Calculated properties

LuCu2Ni2In (P-4m2); DFT-r2SCAN; V/N 14.4 Å3/atom
CSi5 (R32), (0001) biaxial strain, ε = +1%; GFN1-xTB (tight binding); V/N 17.8 Å3/atom
BaCu2Se2 (Pnma), -1.5% biaxial strain in the (001) plane; DFT-r2SCAN; V/N 21.3 Å3/atom; vs expt.: unstrained BaCu2Se2 (Pnma): volume = 21.75 Å³/atom (diffraction)
Bi2PS2 (C2/m); LAK; V/N 27.5 Å3/atom
C8H14O6S2 (P-1); r2SCAN+D3(BJ); V/N 9.0 Å3/atom; vs expt.: volume = 9.25 Å³/atom (120 K, diffraction)
Ni2Ag3 (I4/mmm); EAM (force field); V/N 15.0 Å3/atom
PbH3Br (Cmc21), at 5 GPa; DFT (LDA); V/N 14.4 Å3/atom
Ag3LaGa2O6 (C2/m), uniaxial [100] strain of -1%; PET-OMat-S (machine-learned potential); V/N 14.4 Å3/atom
Rb2PbTe2 (Ibam); DFT-PBEsol; V/N 45.5 Å3/atom
Sr2YO3F (P4/nmm); DFT-PBEsol; V/N 16.7 Å3/atom
SrCaBi4O8 (Cm); MACE-MPA-0+D3(BJ) (machine-learned potential); V/N 17.8 Å3/atom
VPO5 (P4_2/mbc), uniaxial [001] strain of +2%; WC; V/N 12.4 Å3/atom; vs expt.: unstrained VPO5 (Pnma): volume = 11.87 Å³/atom (diffraction)
BaPdZn3 (Pm-3m); LDA+SOC; V/N 22.0 Å3/atom
SnCd3Se4 (I4/mmm); SOGGA11; V/N 23.6 Å3/atom
Cr2TiW2N5 (P3m1), (0001) biaxial strain, ε = +2%; PET-OMat-S (machine-learned potential); V/N 9.9 Å3/atom
MgVO3 (Cmcm); DFT-PBEsol; V/N 13.9 Å3/atom; vs expt.: MgVO3 (Cmmm): volume = 13.88 Å³/atom (diffraction)
MgAc2O4 (I4/mmm); DFT-r2SCAN; V/N 14.7 Å3/atom
NpB12 (Fm-3m); DFT (LDA); V/N 7.7 Å3/atom
KAuCdTe2 (P2/c); DFT-r2SCAN; V/N 35.0 Å3/atom
TiPtNiZn (I-4m2); DFT-r2SCAN; V/N 13.6 Å3/atom
Y2Mn2Ga2B (C2/m), (100) biaxial strain, ε = +1%; DFT-r2SCAN; V/N 16.9 Å3/atom
Cr3Sn (Pm-3n); BEEF-vdW; V/N 13.8 Å3/atom
PtCu5 (P2/m); vdW-DF2; V/N 14.0 Å3/atom
AlB2-type TiB2 (P6/mmm), uniaxial [11-20] strain of +3.6%; PET-OMat-S (machine-learned potential); V/N 8.8 Å3/atom; vs expt.: unstrained TiB2 (P6/mmm): volume = 8.55 Å³/atom (diffraction)
Mg3ZnGe2Si2O12 (P1); DFT-PBEsol; V/N 10.6 Å3/atom
Pb4N2BrI (R-3m); DFT-r2SCAN; V/N 24.9 Å3/atom
CoNiGa2 (P4/mmm), P4/mmm atomic arrangement with 33% mixed pairs; DFT-r2SCAN; V/N 11.7 Å3/atom
TaRh2 (Cmmm), (100) biaxial strain, ε = -0.75%; PET-MAD-S 1.6 (machine-learned potential); V/N 14.8 Å3/atom
Fe3Co2Ni7 (C2), (001) biaxial strain, ε = -2%; DFT-PBEsol; V/N 10.3 Å3/atom
Sr2Nb2O7 (C2/m); SevenNet-0 (machine-learned potential); V/N 18.5 Å3/atom; vs expt.: Sr2Nb2O7 (Cmc21): volume = 13.58 Å³/atom (diffraction)
Hf5Fe4Ge (P4/mmm); DFT-r2SCAN (remark: doubtful: the cells may be in different spin or electronic states, so their differences needn't come from the stated change); V/N 16.0 Å3/atom
ZnSnS2 (Pmmm); DFT-PBEsol; V/N 19.7 Å3/atom